rhombohedral SrFe₂HfO₆ (space group R3), +1% biaxial strain in the (0001) plane
functional: optB88-vdW
remark: doubtful
hole mass (harmonic mean over directions): 2.952 m_e

In2Te5 (space group I4/m)
functional: LDA
volume: 32.8 Å³/atom
experiment: In2Te5 (C2/c): volume 35.19 Å³/atom (diffraction)